{"compound": "C₈GeSi₇", "space_group": "#6", "system": "constrained to the SnSi₇C₈ lattice", "method": "GFN1-xTB (tight binding)", "effective mass of electrons [m_0]": 0.53}
{"compound": "Mg₄O₅Zn", "space_group": "#87", "system": "ε_biax = +2% in the (001) plane", "method": "revTPSS", "effective mass of electrons [m_0]": 0.30}
{"compound": "InGaP2", "space_group": "P3m1", "system": "-2.25% biaxial strain in the (10-10) plane", "method": "r2SCAN", "effective mass of electrons [m_0]": 0.14, "observed": "InGaP2 (alloy, F-43m): electron mass 0.092 m_e (film, optically detected cyclotron resonance)"}
{"compound": "alpha-germanium selenide", "space_group": "#62", "system": "+1.5% strain along the [001] axis, no transverse cell relaxation", "method": "rSCAN", "remark": "doubtful", "effective mass of electrons [m_0]": 0.26}